compound & space group & method & result & measured \\
\hline
laffittite (AgHgAsS3) & - & r2SCAN & r2SCAN gap without the coupling 1.51 eV & band gap 1.9 eV (powder) \\
TiMo3As4 & Pm & r2SCAN & nearest neighbours (Mo–As) 2.51 Å; nearest neighbours (Ti–As) 2.51 Å & - \\
KCmSiS4 & P21 & r2SCAN+rVV10 & nearest neighbours (Si–S) 2.10 Å; nearest neighbours (Cm–S) 2.82 Å; nearest neighbours (K–S) 3.20 Å & - \\
Ra3EuTa2O9 & P-3m1 & r2SCAN & magnetisation 0.35 T; spin polarisation at Fermi level 98 % & - \\